Calculated properties

* CsDy(C2O4)(SO4)·H2O in P2_1/c: r2SCAN+rVV10 average volume per atom 13.0 Å³/atom [experimental value: volume = 13.48 Å³/atom (273 K, diffraction)]
* HgIn4Zr5 in P4/mmm: r2SCAN meta-GGA NN Zr–Hg separation 3.09 Å, NN Zr–In separation 3.13 Å, first-neighbor distance r(In–In) 3.14 Å, first-neighbor distance r(Zr–Zr) 3.14 Å
* Hf2WZn in P4/mmm: r2SCAN meta-GGA volume-specific absorption cross-section σ_abs/V of a small sphere in H₂O (400–700 nm) 12 μm²/μm³, volume-specific absorption cross-section σ_abs/V of a small sphere in H₂O (700–1350 nm) 7.6 μm²/μm³
* Ga2LaSc in Fm-3m: r2SCAN meta-GGA perceptual lightness L* 82, CIELAB a* 0.00, b* value 4, C*_ab 4